{"compound": "dolomite (MgCaC2O6)", "system": "under 9 GPa pressure", "method": "PET-MAD-S 1.6 (machine-learned potential)", "average volume per atom [Å3/atom]": 10, "expt.": "MgCaC2O6 (R-3) at ambient pressure: volume 10.72 Å³/atom (diffraction)"}
{"compound": "CsCl-type AgY", "method": "LDA", "average volume per atom [Å3/atom]": 22, "expt.": "volume 23.52 Å³/atom (diffraction)"}
{"compound": "C54 TiSi2", "space_group": "Fddd", "method": "MACE-MPA-0 (machine-learned potential)", "average volume per atom [Å3/atom]": 14, "expt.": "volume 14.14 Å³/atom (diffraction)"}
{"compound": "AlBAs2", "space_group": "P-4m2", "system": "(001) plane strained biaxially by +1%", "method": "PET-OMAD-S (machine-learned potential)", "average volume per atom [Å3/atom]": 18}
{"compound": "cubic perovskite HgCsF3", "space_group": "Pm-3m", "method": "PET-OMat-S (machine-learned potential)", "average volume per atom [Å3/atom]": 20, "expt.": "volume 19.09 Å³/atom (diffraction)"}
{"compound": "Pt", "system": "(001) plane strained biaxially by +3%", "method": "SevenNet-l3i5 (machine-learned potential)", "average volume per atom [Å3/atom]": 16, "expt.": "unstrained Pt (Fm-3m): volume 15.08 Å³/atom (diffraction)"}
{"compound": "gallium aluminum nitride GaAl3N4", "space_group": "P3m1", "method": "LDA", "average volume per atom [Å3/atom]": 10}
{"compound": "strontium magnesium oxide Sr3MgO4", "space_group": "Pm-3m", "method": "LDA", "average volume per atom [Å3/atom]": 15}
{"compound": "ceria (CeO2)", "system": "(001) plane strained biaxially by -1.5%", "method": "WC", "average volume per atom [Å3/atom]": 13, "expt.": "unstrained CeO2 (Fm-3m): volume 13.18 Å³/atom (298 K, diffraction)"}
{"compound": "rock-salt YAs", "space_group": "Fm-3m", "system": "-3% biaxial strain in the (001) plane", "method": "PBE", "average volume per atom [Å3/atom]": 23, "expt.": "unstrained YAs (Fm-3m): volume 24.21 Å³/atom (diffraction)"}
{"compound": "rock-salt ScSb", "method": "r2SCAN", "average volume per atom [Å3/atom]": 25, "expt.": "volume 25.05 Å³/atom (diffraction)"}
{"compound": "alpha-NiS", "space_group": "P6_3/mmc", "method": "PBE", "average volume per atom [Å3/atom]": 13, "expt.": "volume 13.71 Å³/atom (300 K, diffraction)"}